MgZn2SeTe2 (Imm2), biaxially strained by -0.8% in the (001) plane / PET-OMat-S+D3(BJ) (machine-learned potential) / total energy per atom referenced to zero strain: 0.608 meV per atom / average in-plane normal stress (+ tensile, − compressive): -0.448 GPa
chalcopyrite ZnGeAs2 (I-42d) / DFT-PBE / wavenumber of the lowest-lying optical phonon at the Brillouin zone centre (negative if imaginary): 66.15 1/cm
ScTaB2 (Pmn21) / DFT-PBEsol / lattice parameter a: 3.135 Å / cell parameter along the b axis: 6.431 Å / c: 4.704 Å / calculated density: 8.668 g/cm³ / mean distance to the closest neighbouring atom: 2.140 Å / shortest Ta–X distance (X in the first shell): 2.381 Å
NiAgIn2 (P2/m) / DFT-PBE / density of states within about 0.4 eV of the Fermi energy: 0.383 states/eV per atom
Y2InN3 (P-3m1), pressurized to 15 GPa / GW (G0W0@LDA) / calculated direct band gap: 2.870 eV
Al2SeS (P-3m1), on the lattice of Ga2SeS / PBE+D3(BJ) (remark: without LO-TO splitting) / highest phonon wavenumber at q = 0 (without LO–TO splitting): 473 1/cm
scandium aluminate (R3c), +1% [1-100] uniaxial strain / SCAN / directional harmonic mean hole mass ⟨1/mh*⟩⁻¹: 1.085 m_e
PbCaTi2O6 (P4/mmm), pressurized to 1.5 GPa / PET-OMat-S (machine-learned potential) / average volume per atom: 12 Å^3/atom
SrCa3Zn2N4 (Amm2) / DFT-r2SCAN (remark: doubtful) / directional harmonic mean hole mass ⟨1/mh*⟩⁻¹: 0.814 m_e
alpha-Al2O3 (R-3c) / rSCAN (remark: doubtful: it includes the strain energy of another functional's geometry) / E_form: -3.4 eV/atom; vs experimental value: formation enthalpy = -1675.7 kJ/mol (α)
zinc-blende SiGe / DFT-r2SCAN (remark: doubtful: it includes the strain energy of another functional's geometry) / ΔE relative to P-3m1: -12.87 meV per atom
HfSi3O8 (R3m) / revPBE / average volume per atom: 20 Å^3/atom
Zn2SSe (P3m1) / PBE+SOC (remark: without LO-TO splitting) / highest phonon wavenumber at q = 0 (without LO–TO splitting): 285 1/cm
silicon diselenide (Pa-3) / PET-OMat-S (machine-learned potential) (remark: doubtful: it includes the strain energy of another functional's geometry) / ΔE relative to Ibam: 453.5 meV per atom
HfMo2N3 (C2/m) / DFT-PBE / E_form: -0.7 eV/atom
SnC3O8 (C2) / DFT (LDA) / conduction-band effective mass: 0.72 m_e
SrBi (Cmcm), pressurized to 1.5 GPa / DFT-PBEsol / density of states within about 0.2 eV of the Fermi energy: 0.705 states/eV per atom / mean carrier speed at the Fermi energy: 4.335 10⁵ m/s
LiPt7 (Fm-3m) / DFT-PBEsol / lattice parameter a: 7.745 Å / calculated density: 19.62 g/cm³ / mean distance to the closest neighbouring atom: 2.738 Å; vs experimental value: a = 7.725 Å (diffraction)
BiSbSeTe2, two-dimensional (2D) nanosheet, strained +1% along both in-plane axes / PET-OMat-S (machine-learned potential) (remark: without LO-TO splitting) / highest phonon wavenumber at q = 0 (without LO–TO splitting): 169 1/cm
Sn3SeTe2 (P-3m1), biaxially strained by -2.25% in the (0001) plane / DFT-PBEsol / lattice parameter a: 4.275 Å / c: 10.94 Å / calculated density: 6.622 g/cm³ / mean distance to the closest neighbouring atom: 3.046 Å / shortest Te–X distance (X in the first shell): 3.114 Å / maximum distance from Te to its first-shell neighbors: 3.117 Å
silica (Pna21), +0.8% [001] uniaxial strain / BKS (force field) (remark: doubtful: it relaxed to a cell whose proportions differ from the given one's by over 8%) / total energy per atom referenced to zero strain: 0.523 meV per atom / uniaxial normal stress (compression negative): 1.401 GPa
HfOs (Pm-3m), biaxially strained by -2% in the (111) plane / rev-vdW-DF2 / average volume per atom: 17 Å^3/atom; vs experimental value: unstrained HfOs (Pm-3m): volume = 16.99 Å³/atom (diffraction)
cubic perovskite calcium hafnate / GW (G0W0@PBE) / calculated band gap: 5.2 eV
Nb4CN3 (P-3m1) / SevenNet-0 (machine-learned potential) (remark: without LO-TO splitting) / highest phonon wavenumber at q = 0 (without LO–TO splitting): 599 1/cm
Co3Ni3PdZn (P4mm) / DFT-PBEsol / calculated density: 9.667 g/cm³ / mean distance to the closest neighbouring atom: 2.466 Å / lattice parameter a: 2.535 Å / c: 14.02 Å / average Ni-site bond length (12 nearest neighbors): 2.488 Å
rock-salt LaP (Fm-3m) / DFT-r2SCAN / average volume per atom: 28 Å^3/atom; vs experimental value: volume = 27.34 Å³/atom (diffraction)
Al2NP (R3m) / DFT-PBEsol / average volume per atom: 15 Å^3/atom
hexagonal gallium nitride, same cell size and shape as AlN / MACE-MPA-0 (machine-learned potential) / shear modulus (VRH average): 93.57 GPa / polycrystalline Young's modulus (Hill): 246.7 GPa / c11: 381.2 GPa / c12: 188.8 GPa / c13: 135.6 GPa / c33: 359.7 GPa; vs experimental value: unstrained GaN (P63mc): shear modulus = 118 GPa, Young's modulus = 295 GPa (nanoindentation), C13 = 106 GPa (single crystal, 300 K), C33 = 398 GPa (single crystal, 300 K); unstrained GaN (wurtzite, P63mc): C11 = 390 GPa, C12 = 141 GPa (300 K)
In2PSb (R3m), +1% biaxial strain in the (0001) plane / PET-OMat-S (machine-learned potential) / average volume per atom: 32 Å^3/atom
LiAgClBr (P4/mmm) / DFT-PBEsol (remark: without LO-TO splitting) / highest phonon wavenumber at q = 0 (without LO–TO splitting): 177 1/cm
Au3Bi2 (P-3m1) / DFT-PBEsol / E_form: 0.0 eV/atom
Ag3AuI4 (P3m1), (0001) plane strained biaxially by -1.5%, remaining dimensions unchanged / PET-OMAD-S+D3(BJ) (machine-learned potential) / total energy per atom referenced to zero strain: 3.163 meV per atom / average in-plane normal stress (+ tensile, − compressive): -1.249 GPa